Simulation summary

compound; symmetry; method; result; measured
LiAsSe2; R-3m; DFT (PBEsol); atomic volume 20 A^3/atom; LiAsSe2 (Cc): volume 21.74 Å³/atom (100 K, diffraction)
Ca2ZrSnO6; P4/mmm; AM05; conduction-band effective mass 0.36 m₀; -